Computed values

## α-GeSe (Pnma), sheet, 4 layers
rev-vdW-DF2 results
electron affinity: 3.92 eV
expt.: GeSe (Pnma): electron affinity 4.27 eV (ionisation energy less the band gap)